DFT results

DFT-HSE06 gives Mn2CoIn (F-43m) (remark: not the ground state) an atomic volume of 17.0 Å^3/atom.
DFT-PBEsol predicts that MnRh (Pmma) has an atomic volume of 12.4 Å^3/atom. In the lab, MnRh (Pm-3m) shows a volume of 14.10 Å³/atom (diffraction).
PET-OMat-S (machine-learned potential) predicts that CaMn2As2 (P2_1/m) has an atomic volume of 18.4 Å^3/atom.
vdW-DF3-opt2 gives Nb2B (R-3m) an atomic volume of 14.1 Å^3/atom.
PET-OMat-S (machine-learned potential) gives RuGa2 (Fddd) an atomic volume of 14.5 Å^3/atom.
DFT-PBEsol gives ZrNiCuAl (F-43m) an atomic volume of 14.3 Å^3/atom.
DFT (LDA) gives BaPdGe3 (I4mm) (-1% uniaxial deformation along [110]) an atomic volume of 20.6 Å^3/atom.
DFT-HSE06 predicts that MgPt5P (P4/mmm) has an atomic volume of 15.1 Å^3/atom.